{"compound": "perovskite MgKF3", "space_group": "Pm-3m, #221", "method": "PBE+D3", "cell volume per atom [Å³ per atom]": 13, "measured": "volume = 12.67 Å³/atom (diffraction)"}
{"compound": "ZrSeS", "space_group": "P3m1, #156", "method": "rVV10", "formation energy from the elements [eV atom⁻¹]": -1.5}
{"compound": "Ag8SnSe6 (silver tin selenide)", "space_group": "Pmn2_1, #31", "system": "on the r2SCAN structure", "method": "B3LYP", "remark": "it relaxed far from the starting structure", "calculated min. direct gap [eV]": 1.10, "measured": "band gap = 0.83 eV (optical absorption edge)"}
{"compound": "CaCl2-type CaBr2", "space_group": "Pnnm", "method": "HSE06", "calculated electronic band gap [eV]": 5.9}
{"compound": "α-NbO2", "space_group": "I41/a", "method": "rVV10", "calculated min. direct gap [eV]": 0.57}
{"compound": "A15 GaMo3", "space_group": "Pm-3n, #223", "method": "rVV10", "formation energy from the elements [eV atom⁻¹]": -0.1, "measured": "formation enthalpy = -66.4 kJ/mol (powder, high-temperature direct synthesis calorimetry)"}
{"compound": "Pb2Nb2O15Se4", "space_group": "C2/c, #15", "system": "on the r2SCAN structure", "method": "CAM-B3LYP", "calculated min. direct gap [eV]": 6.86}
{"compound": "CaB3O3(OH)5·4H2O", "space_group": "P21/c", "method": "MS2", "cell volume per atom [Å³ per atom]": 9}
{"compound": "kotoite (Mg3B2O6)", "method": "RPBE", "a [Å]": 4.581, "length of lattice vector b [Å]": 5.535, "unit cell dimension c [Å]": 8.601, "measured": "a = 4.497, b = 5.398, c = 8.416 Å (diffraction, on the paper's own axes)"}
{"compound": "Au", "method": "rev-vdW-DF2", "cell volume per atom [Å³ per atom]": 18, "measured": "volume = 16.96 Å³/atom (diffraction)"}
{"compound": "orthorhombic Cr3C2", "method": "OFR2", "m_spin(Cr) [μB]": 0.00, "m_spin(C) [μB]": 0.00}
{"compound": "LaCoGe3", "space_group": "I4mm", "method": "RPBE", "a [Å]": 4.400, "unit cell dimension c [Å]": 10.020, "measured": "a = 4.35, c = 9.868 Å (diffraction)"}
{"compound": "UB4 (uranium boride)", "space_group": "P4/mbm, #127", "method": "rVV10", "remark": "in its own antiferromagnetic order", "magnetization M [μ_B/atom]": 0.0}
{"compound": "bixbyite-type Tm2S3", "method": "PBE", "cell volume per atom [Å³ per atom]": 25, "measured": "volume = 24.35 Å³/atom (diffraction)"}
{"compound": "KB3O5", "space_group": "P21/c", "method": "r²SCAN0", "calculated min. direct gap [eV]": 8.09}
{"compound": "β-Ti3Au", "space_group": "Pm-3n", "method": "revTPSS", "formation energy from the elements [eV atom⁻¹]": -0.4}
{"compound": "CuAu-I-type PtMn", "system": "on the r2SCAN structure", "method": "RPA", "remark": "from α-Mn", "formation energy from the elements [eV atom⁻¹]": -0.7}
{"compound": "L12 TaRh3", "space_group": "Pm-3m", "method": "BLYP", "a [Å]": 3.950, "measured": "a = 3.86 Å (L1_2)"}
{"compound": "WOCl4", "space_group": "I4, #79", "method": "r²SCAN0", "ω_max(Γ) with LO-TO splitting [cm-1]": 987}
{"compound": "Ba4Ag3Ge20", "space_group": "Pm-3n", "method": "vdW-DF2", "a [Å]": 11.428, "measured": "a = 10.84 Å (diffraction)"}
{"compound": "ZnBr2 (zinc bromide)", "space_group": "I4_1/acd, #142", "method": "MACE-MPA-0 (a learned potential that was trained on PBE), at its own relaxed structure and not DFT's", "cell volume per atom [Å³ per atom]": 36, "measured": "volume = 29.42 Å³/atom (diffraction)"}
{"compound": "o-FeLuO3", "method": "B3LYP", "remark": "in its own antiferromagnetic order", "magnetization M [μ_B/atom]": 0.0, "measured": "saturation moment per atom = 0.0108 μB (orthoferrite, in a saturating field, weak ferromagnetic moment of canted antiferromagnet)"}
{"compound": "spinel ZnGa2O4", "space_group": "Fd-3m", "method": "HSE06+D3", "cell volume per atom [Å³ per atom]": 10}
{"compound": "EuWO4", "space_group": "I41/a", "method": "r²SCAN+rVV10", "magnetization M [μ_B/atom]": 1.2}